Calculated properties

With PET-OMAD-S (machine-learned potential), we obtain for Cd2SeTe in P3m1 (remark: without LO-TO splitting) a highest optical phonon frequency at Γ of 173 cm-1.
With SevenNet-l3i5 (machine-learned potential), we obtain for the Co-Ga-Al compound CoGaAl in #216 (remark: without LO-TO splitting) a highest optical phonon frequency at Γ of 259 cm-1.
Calculations on TiNb₂TaC₄ (titanium niobium tantalum carbide) in #10 (+3.6% uniaxial strain along [010], other dimensions held) with r2SCAN (remark: without LO-TO splitting) yield a highest optical phonon frequency at Γ of 697 cm-1.
Calculations on CSi₂O₆ in #5 with PBE (remark: without LO-TO splitting) yield a highest optical phonon frequency at Γ of 1150 cm-1.
Calculations on Al₃PAs₂ in #119 with LAK (remark: without LO-TO splitting) yield a highest optical phonon frequency at Γ of 438 cm-1.
As measured, InN (F-43m) has a highest zone-centre phonon of 457 cm⁻¹ (film, Raman scattering). Calculations on B1 InN with PBE (remark: without LO-TO splitting) yield a highest optical phonon frequency at Γ of 243 cm-1.
Calculations on a 2D form of ZrSnS₄ (zirconium tin sulfide) (+1.6% uniaxial strain in its plane, at right angles to a shortest lattice vector) with PBEsol (remark: without LO-TO splitting) yield a highest optical phonon frequency at Γ of 343 cm-1.
With PBEsol, we obtain for Ta₂S₅ (tantalum sulfide) in #65 (remark: without LO-TO splitting) a highest optical phonon frequency at Γ of 418 cm-1.